Simulation summary

| Crystal | Space group | Functional | Result | observed |
|---|---|---|---|---|
| GeO2 | I-42d | r²SCAN+rVV10 | net magnetization 0.00 Bohr magnetons per atom | - |
| cubic In2RuLi | Fm-3m | r²SCAN | E_f -0.21 eV per atom | - |
| tetragonal MoKO2N | P4mm | r²SCAN | calculated Eg^dir 1.43 eV | - |
| tetragonal La3Ge4Br | P-4m2 | r²SCAN+rVV10 | spin polarization of the current (negative for minority spin) 0.0 %; r.m.s. velocity on the Fermi surface 3.65 10⁵ m/s; lowest Drude plasma frequency in any crystal direction 0.47 eV; ρλ product 69.7 10⁻¹⁶ Ω m²; minimum ρλ over the transport axes 47.9 10⁻¹⁶ Ω m²; resistivity–mean free path product along the least favorable axis 757.8 10⁻¹⁶ Ω m² | - |
| orthorhombic V2BC | Cmcm | r²SCAN | ρ 5.69 g cm⁻³; decomposition energy (negative if stable) 44 meV per atom; cohesive energy (E_coh) 6.51 eV per atom; DOS(EF) 0.49 per eV per atom | - |
| hexagonal NbSeBr | P63mc | HSE06 | calculated Eg^dir 1.79 eV | - |
| hexagonal TiTe | P-6m2 | r²SCAN | ρ 6.86 g cm⁻³; decomposition energy (negative if stable) 104 meV per atom; cohesive energy (E_coh) 4.19 eV per atom; DOS(EF) 0.25 per eV per atom | - |
| orthorhombic YP12I3 | Cmc21 | r²SCAN+rVV10 | ρ 3.53 g cm⁻³; cohesive energy (E_coh) 3.58 eV per atom | - |
| tetragonal Ca2BN2 | I4/mmm | r²SCAN | ρ 2.87 g cm⁻³; cohesive energy (E_coh) 5.12 eV per atom; DOS(EF) 0.214 per eV per atom | - |
| cubic TiBa2TeO6 | Fm-3m | HSE06 | V/N 14.1 Å³/atom | - |
| BiThO3(IO3) | Pc | HSE06 | calculated energy band gap 3.73 eV | - |
| orthorhombic Ge2ON2 | Pbcn | r²SCAN | V/N 13.8 Å³/atom | Ge2ON2 (Cmc21): volume 13.68 Å³/atom (diffraction) |
| tetragonal Nb2TaO3 | P42/mmc | r²SCAN | E_f -2.20 eV per atom | - |
| ZnSeO4 | I-4 | r²SCAN | V/N 16.7 Å³/atom | - |
| SrTiTa2S6 | P-31m | r²SCAN | E_f -1.52 eV per atom | - |
| cubic Au2Na | Fd-3m | linear response in PBEsol | total EPC strength 0.24 | - |